- NaYbS₂ (space group No. 166), uniaxial strain ε = +1% along [0001]: r2SCAN volume per atom 21.8 Å³ per atom [experiment: unstrained NaYbS2 (R-3m): volume 21.68 Å³/atom (293 K, diffraction)]
- Pb₂CoZnS₄ (space group No. 123), external pressure of 2 GPa: PET-OMat-S (machine-learned potential) volume per atom 24.4 Å³ per atom
- ZrTi₆N₇ (space group No. 12), (001) in-plane biaxial strain of -0.8%: r2SCAN volume per atom 9.8 Å³ per atom
- EuZnSi (space group No. 71), (100) in-plane biaxial strain of +0.8%: PBEsol volume per atom 20.8 Å³ per atom [experiment: unstrained EuZnSi (P63/mmc): volume 23.02 Å³/atom (diffraction)]
- MgCd₂Zn₂S₅ (space group No. 160): PET-OMat-S (machine-learned potential) volume per atom 23.1 Å³ per atom
- TaWN2 (space group Pmm2), +2% biaxial strain in the (010) plane: PET-OMat-S (machine-learned potential) volume per atom 11.0 Å³ per atom
- B2 YZn (space group Pm-3m): PBEsol volume per atom 21.8 Å³ per atom [experiment: volume 22.90 Å³/atom (diffraction)]
- hexagonal zinc monosulfide: PBEsol+D3 volume per atom 18.7 Å³ per atom [experiment: volume 19.81 Å³/atom (diffraction)]
- LaHg₂ (space group No. 191), (0001) in-plane biaxial strain of -1%: r2SCAN volume per atom 26.4 Å³ per atom [experiment: unstrained LaHg2 (P6/mmm): volume 25.83 Å³/atom (diffraction)]
- Sc₄In₂AlN₇ (space group No. 160), uniaxial strain ε = -1.5% along [0001]: PBE volume per atom 11.4 Å³ per atom
- HfZr₂TiO₈ (space group No. 21): MACE-MPA-0+D3(BJ) (machine-learned potential) volume per atom 13.8 Å³ per atom
- Hf₃Mo₃Sn₂ (space group No. 155), (11-20) in-plane biaxial strain of -2.4%: r2SCAN volume per atom 18.3 Å³ per atom
- S (elemental sulfur) (space group No. 152), (11-20) in-plane biaxial strain of +1.6%: PBE+D3(BJ) volume per atom 24.2 Å³ per atom [experiment: unstrained S (Fddd): volume 25.76 Å³/atom (298 K, diffraction)]
- CoPt2Ni (space group Cmmm), +1.5% biaxial strain in the (100) plane: PET-OMat-S (machine-learned potential) (remark: not the ground state) volume per atom 13.7 Å³ per atom
- HoAs (space group Fm-3m): MS2 (remark: doubtful: the cell isn't fully relaxed) volume per atom 23.6 Å³ per atom [experiment: volume 24.02 Å³/atom (diffraction)]
- CdZn₃S₂Te₂ (space group No. 35), (010) in-plane biaxial strain of +2%: r2SCAN volume per atom 25.9 Å³ per atom